GaAlO3 (R32), (0001)-plane biaxial strain: +0.5% / HSE06@PBE / calculated band gap 5.73 eV; vs measured: GaAlO3 (alloy, R-3c): band gap = 6.45 eV (film, XPS energy-loss onset)
Zn3InAlO6 (R3m) / LAK / calculated band gap 1.93 eV